Calculated properties

Crystal  Space group  Case  Method  Remark  Result  measured
La$_{4}$Al$_{3}$In  #12  -  r²SCAN  -  K$_{0}$ 54 GPa  -
TiNbSn$_{2}$As$_{2}$  #99  under biaxial strain of +4.5% in the (001) plane  PET-MAD-S 1.6 (machine-learned potential)  -  ΔE vs. the undeformed cell 59.21 meV/atom; mean in-plane stress (negative in compression) 9.041 GPa  -
AlB$_{5}$N$_{4}$P$_{2}$  #187  -  rev-vdW-DF2  doubtful  harmonic mean of the directional hole effective masses 0.498 mₑ  -
Cu2SnSb  P-6m2  -  r²SCAN  -  ΔH$_{f}$ 0.0 eV atom⁻¹  -
MoMnPt$_{4}$Al$_{2}$  #99  -  PET-OMat-S (machine-learned potential)  -  elastic constant C$_{44}$ 68.65 GPa; ω$_{max}$(Γ) of the simulation cell 287.5 cm-1; Poisson's ratio (Hill) 0.352; isotropic aggregate V$_{P}$ 4.409 km/s; S-wave velocity of the polycrystalline material 2.106 km/s; elastic Debye temperature θ$_{D}$ 286.2 K  -
In$_{2}$Al$_{5}$As$_{4}$Sb$_{3}$  #160  under uniaxial strain of +0.75% in the [0001] direction  r²SCAN  -  average Poisson strain -0.157 %  -
YOBr (yttrium oxybromide)  #166  at the lattice parameters of YOCl  rev-vdW-DF2  -  K$_{0}$ 80 GPa  -
NS (sulfur mononitride)  #14  -  G0W0+BSE  -  electron–hole binding energy of the lowest direct excitonic state 1.188 eV; E$_{X}$ (lowest bright state) 4.321 eV; RI at 589 nm (incl. excitons) 2.262  refractive index 2.046 (monoclinic, at 589 nm, anisotropic crystal)
CoPdSi  P63/mmc  -  r²SCAN  -  cell length a 3.964 angstrom; unit-cell edge length c 5.380 angstrom; calculated density 8.776 g/cm^3; average nearest-neighbor distance 2.411 angstrom  -
Ru$_{2}$NiAl$_{4}$  #166  -  MACE-MPA-0 (machine-learned potential)  -  lowest zone-center optical phonon frequency (negative if imaginary) 98.72 cm-1  -
ZrSe2  R-3m  -  LDA  -  computed direct band gap 1.004 eV  ZrSe2 (P-3m1): smallest direct gap 1.61 eV
Cd$_{2}$SnSiAs$_{2}$Sb$_{2}$  #1  -  HSE06  -  computed direct band gap 0.570 eV  -
SrNi3O4  Cmmm  on the lattice of SrCu3O4  r²SCAN-L  -  mean density of states in a window of roughly ±0.2 eV centred on E$_{F}$ 0.495 states/eV per atom; spin polarization around the Fermi energy -92.21 %; maximum local spin moment 1.095 Bohr magnetons  -
HgTe (mercuric telluride)  #194  -  AM05  doubtful: it relaxed to a cell whose proportions differ from the given one's by over 8%  ΔH$_{f}$ 0.0 eV atom⁻¹  HgTe (F-43m): formation enthalpy -7.6 kcal/mol (298 K)
Sb$_{4}$S$_{3}$  #166  +2% (0001) biaxial strain, out-of-plane dimension fixed  HSEsol  -  computed bandgap 0.0 eV  -
RbIrBiO$_{6}$  #149  -  MACE-MPA-0 (machine-learned potential)  -  lowest zone-center optical phonon frequency (negative if imaginary) 44.73 cm-1  -
NbPt$_{2}$Ni  #139  -  GAM  -  lowest zone-center optical phonon frequency (negative if imaginary) 124.8 cm-1  -
Li$_{2}$HgBr$_{4}$  #82  -  HSE06  -  calculated density 4.206 g/cm^3; average nearest-neighbor distance 2.554 angstrom  -
cubic inverse perovskite Sr$_{3}$SiO  -  -  B3PW91  -  computed bandgap 0.7 eV  Sr3SiO (Pnma): optical gap 0.84 eV (from a Tauc plot for a direct gap, at room temperature, by diffuse reflectance, on a pressed powder)
Ca$_{2}$SnSiP$_{4}$  #82  at the lattice parameters of Cd$_{2}$SnSiP$_{4}$  PBEsol  doubtful  harmonic mean of the directional hole effective masses 1.503 mₑ  -
UPt$_{5}$Al$_{2}$  #139  -  HSE06  -  mean density of states in a window of roughly ±0.2 eV centred on E$_{F}$ 0.187 states/eV per atom; spin polarization around the Fermi energy 2.28 %; maximum local spin moment 1.840 Bohr magnetons  -
Ag6Ge2O7  P21  -2% uniaxial strain along [001]  PBEsol  -  ΔE vs. the undeformed cell 0.408 meV/atom; σ (uniaxial, tension positive) -0.523 GPa  -
MgBePbSiAs4  C2  -  GW (G₀W₀@r²SCAN)  -  computed bandgap 0.6 eV  -
Pd$_{7}$Cu  #139  at the lattice parameters of Ag$_{7}$Cu  PBEsol  -  K$_{0}$ 95 GPa  -
RbTe  #55  under uniaxial strain of +0.8% in the [100] direction  LDA  -  volume per atom 36 Å³ per atom  -
SrCo2SiGe  I4mm  on the lattice of SrRh2SiGe  HSE06  doubtful: the cell isn't fully relaxed  mean density of states in a window of roughly ±0.2 eV centred on E$_{F}$ 0.388 states/eV per atom; spin polarization around the Fermi energy -11.24 %; maximum local spin moment 1.770 Bohr magnetons  -
ScSi (scandium monosilicide)  #62  -  HSE06  -  K$_{0}$ 110 GPa  -
CeYAg$_{4}$In$_{2}$  #123  -  r²SCAN  -  spin polarization around the Fermi energy 59.63 %  -
Cr$_{4}$Mg  #87  -  WC  -  mean density of states in a window of roughly ±0.2 eV centred on E$_{F}$ 0.862 states/eV per atom  -
TiWAl$_{6}$  #12  under uniaxial strain of +0.5% in the [100] direction  MACE-MPA-0 (machine-learned potential)  -  ΔE vs. the undeformed cell 0.302 meV/atom; σ (uniaxial, tension positive) 1.296 GPa  -
FePtNi$_{4}$  #65  under biaxial strain of +4.5% in the (100) plane  EAM (force field)  -  volume per atom 11 Å³ per atom  -
ZnSiO3  Pnma  on the lattice of ZnGeO3  PBEsol  -  electron band mass 0.24 mₑ  -